Within PBEsol, Cl_S in a sheet of SrS₂O₆ (Cl doping level: 25%) (remark: doubtful) is found to have a CBM depth below vacuum of 5.52 eV.
Within r²SCAN, Mn₆Co₅Pt [Immm] is found to have a cell volume per atom of 12.1 Å^3/atom.
Within PBEsol, Tl₃Cd₂I₇ [Pbam] is found to have a cell volume per atom of 36.8 Å^3/atom.
Ca substituting for Mo in wolframite-type NiMoO4 [P2/c] (12.5% Ca) was studied in PBEsol+DMFT (remark: not the ground state), where its maximum PM-phase persistent d-shell moment equals 1.790 μ_B and its largest instantaneous d-electron local moment equals 1.856 μ_B.
Within HSEsol, Rh_Ir in LaIr₂B₂N [I4/mmm] (sublattice concentration 1/10) is found to have a D(E) averaged from about 0.4 eV below to about 0.4 eV above EF of 0.114 states/eV per atom.
A (001) surface slab of FeNi₂ (approx. thickness 9 Å, Co instead of the outermost Fe) was studied in PBEsol, where its ⟨dNN⟩ equals 2.412 Å, its height difference Δz between the highest and lowest atoms equals 6.876 Å and its distance from a substituent to the closest unsubstituted atom of the slab equals 2.405 Å.
Mn₂Fe₅Al [I4/mmm] was studied in HSE06, where its calculated bandgap equals 0.00 eV.
Within PBEsol, the (10-10) surface plane of HfAgZn [P-62m] (d_slab = 13.4 Å) is found to have a D(E) averaged from about 0.2 eV below to about 0.2 eV above EF of 0.762 states/eV per atom.
CaNi₂Ga [C2/m] was studied in HSE06, where its D(E) averaged from about 0.4 eV below to about 0.4 eV above EF equals 0.354 states/eV per atom.
In the lab, MoTe2 (P63/mmc) shows an electron affinity of 4.14 eV (film, 5.6 nm, UPS valence edge combined with the Tauc gap). A 2D form of MoTe₂ [P-6m2] (1 layer thick) was studied in rVV10, where its CBM depth below vacuum equals 4.00 eV.
Within optB88-vdW, half-Heusler HfRhAs [F-43m] is found to have a cell volume per atom of 19.0 Å^3/atom.
Within r2SCAN+rVV10, Te_S (site 5 of 6) in Cd₃HgZn₂S₆ [P3m1] (sublattice concentration 1/18) is found to have a ΔE_sub of 0.60 eV.
Within HSE06, K3Na3Bi2 [P3m1] is found to have a formation energy per atom of -0.45 eV/atom.
Within HSE06, the (001) surface of Al2VO5 [Cmcm] (4.8 Å film) (remark: doubtful: it includes the strain energy of another functional's geometry) is found to have a surface formation energy of 1.60 J/m².
Within HSE06, Li_Na in Na₃Ca₃InP₄ [P6₃mc] (sublattice concentration 1/12) is found to have a calculated largest energy gap near the Fermi level of 1.651 eV and a calculated energy separation between the highest filled and lowest empty states of 1.651 eV.
The (11-20) surface plane of Ir₂BiO₆ [P-31m] (d_slab = 10.6 Å) was studied in SevenNet-0 (machine-learned potential) (remark: not the ground state), where its surface formation energy equals 0.89 J/m².
Within HSE06, the (100) surface plane of CaPdAgSi₂ [I-4m2] (d_slab = 6.3 Å) (remark: doubtful: it includes the strain energy of another functional's geometry) is found to have a surface formation energy of 1.14 J/m².
The (11-20) surface plane of ordered In₀.₅Al₀.₅P₀.₅Sb₀.₅ [P3m1] (d_slab = 4.2 Å) was studied in PBEsol+D3(BJ), where its ionisation energy equals 5.24 eV.
Neutral Sb_In (site 1 of 3) in In₅GaP₄Sb₂ [C222] (relative to the pure elements, supercell of 24 atoms) was studied in PBEsol (remark: doubtful: it relaxed to a cell whose proportions differ from the given one's by over 8%), where its formation enthalpy equals 1.57 eV.
Within HSE12, the (100) surface of TaCo4Al3 [I4/mmm] (4.1 Å film) is found to have a total magnetic moment per atom of 0.69 Bohr magnetons per atom.
Si_As in Sc₄AsTe₃ [Cmmm] (sublattice concentration 1/4) was studied in BEEF-vdW (remark: doubtful: it includes the strain energy of another functional's geometry), where its ΔE_sub equals 0.99 eV.
The (010) surface plane of BaSn₅Te₆ [C2/m] (d_slab = 20.4 Å) was studied in r2SCAN+SOC, where its ionisation energy equals 4.89 eV.
P_Sb (3-fold site) in BaSb₃ [C2/m] (sublattice concentration 1/24) was studied in r²SCAN, where its ΔE_sub equals 0.26 eV.
The (11-20) surface plane of ordered Ga₀.₂₅Al₀.₇₅P₀.₂₅Sb₀.₇₅ [R3m] (d_slab = 10.6 Å) was studied in HSE03+SOC, where its calculated smallest valence-to-conduction band gap at the same k-point equals 1.247 eV.